Computed values

SrCaSbI (P4/mmm)
functional: GGA-PBEsol
remark: doubtful
elastic tensor component C44: 12.44 GPa
Voigt-Reuss-Hill Poisson ratio ν_VRH: 0.273

As₂BaMnNb (I4̄m2, No. 119)
functional: PET-OMat-S (machine-learned potential)
elastic tensor component C44: 36.74 GPa

BiMn₂Sb (P6̄m2, No. 187)
functional: MACE-MPA-0 (machine-learned potential)
elastic tensor component C44: 56.36 GPa

CoIr (P4/nmm, No. 129)
functional: SevenNet-l3i5 (machine-learned potential)
elastic tensor component C44: 179.9 GPa
Voigt-Reuss-Hill Poisson ratio ν_VRH: 0.284

Ca₂Pb₃Sb₃ (P4̄m2, No. 115)
functional: PET-OMat-S (machine-learned potential)
elastic tensor component C44: 4.32 GPa
max. Γ phonon freq. (computed cell): 146.7 cm^-1

CuPtSn₂ (P3̄m1, No. 164)
functional: MACE-MPA-0 (machine-learned potential)
elastic tensor component C44: 26.75 GPa

HfO₆Pb₂Zr (P4/mmm, No. 123)
functional: GGA-PBEsol
elastic tensor component C44: 68.52 GPa
max. Γ phonon freq. (computed cell): 816.7 cm^-1

Zn3F2Br4 (I4/mmm)
functional: GGA-PBEsol
elastic tensor component C44: 8.67 GPa
max. Γ phonon freq. (computed cell): 506.7 cm^-1
Voigt-Reuss-Hill Poisson ratio ν_VRH: 0.326
longitudinal sound velocity vl (polycrystalline): 3.718 km/s
transverse sound velocity vt of the polycrystalline aggregate: 1.890 km/s
Debye temperature (elastic): 218.6 K

Cr₂MoN₂Nb (P4mm, No. 99)
functional: PET-OMat-S (machine-learned potential)
elastic tensor component C44: 106.2 GPa
Voigt-Reuss-Hill Poisson ratio ν_VRH: 0.295
longitudinal sound velocity vl (polycrystalline): 7.673 km/s
transverse sound velocity vt of the polycrystalline aggregate: 4.135 km/s
Debye temperature (elastic): 618.1 K

C₂Sc₃Tl₂V₃ (P4̄m2, No. 115)
functional: MACE-MPA-0 (machine-learned potential)
elastic tensor component C44: 55.20 GPa
Voigt-Reuss-Hill Poisson ratio ν_VRH: 0.257

LiNbO3-type lithium tantalate
functional: GGA-PBEsol
elastic tensor component C44: 92.41 GPa
Voigt-Reuss-Hill Poisson ratio ν_VRH: 0.219
longitudinal sound velocity vl (polycrystalline): 5.750 km/s
transverse sound velocity vt of the polycrystalline aggregate: 3.449 km/s
Debye temperature (elastic): 518.8 K
observed: C44 = 96 GPa, Poisson's ratio = 0.207 (trigonal, 298 K, Hill average of measured adiabatic single-crystal elastic constants), longitudinal speed of sound = 6.16 km/s, transverse speed of sound = 3.514 km/s (trigonal, 298 K, Hill average of single-crystal elastic constants), Debye temperature = 527.6 K (trigonal, 298 K, from elastic constants, Hill average of measured adiabatic single-crystal elastic constants)

AuCu2AsSe4 (P-42m)
functional: PET-OMat-S (machine-learned potential)
elastic tensor component C44: 7.61 GPa
max. Γ phonon freq. (computed cell): 194.7 cm^-1

CdS₄TeZn₄ (R3m, No. 160)
functional: SevenNet-l3i5 (machine-learned potential)
elastic tensor component C44: 7.70 GPa
Voigt-Reuss-Hill Poisson ratio ν_VRH: 0.387

α-germanium monotelluride (R3m, No. 160)
functional: PET-OMAD-S (machine-learned potential)
elastic tensor component C44: 41.63 GPa
Voigt-Reuss-Hill Poisson ratio ν_VRH: 0.224
longitudinal sound velocity vl (polycrystalline): 3.461 km/s
transverse sound velocity vt of the polycrystalline aggregate: 2.065 km/s
Debye temperature (elastic): 229.4 K
observed: Poisson's ratio = 0.27 (resonant ultrasound spectroscopy at room temperature), longitudinal speed of sound = 3.3 km/s (polycrystal, resonant ultrasound spectroscopy), transverse speed of sound = 1.959 km/s (rhombohedral, ceramic, 300 K, ultrasonic flaw detector), Debye temperature = 166 K (calorimetric, low-temperature limit)

Na₂NbO₆Ta (R3, No. 146)
functional: MACE-MPA-0 (machine-learned potential)
elastic tensor component C44: 47.42 GPa
max. Γ phonon freq. (computed cell): 906.0 cm^-1
Voigt-Reuss-Hill Poisson ratio ν_VRH: 0.278
longitudinal sound velocity vl (polycrystalline): 5.806 km/s
transverse sound velocity vt of the polycrystalline aggregate: 3.219 km/s
Debye temperature (elastic): 461.1 K

Al₅CoNi₄ (P4/mmm, No. 123)
functional: MEAM (force field)
elastic tensor component C44: 118.2 GPa
Voigt-Reuss-Hill Poisson ratio ν_VRH: 0.287
longitudinal sound velocity vl (polycrystalline): 6.619 km/s
transverse sound velocity vt of the polycrystalline aggregate: 3.617 km/s
Debye temperature (elastic): 526.1 K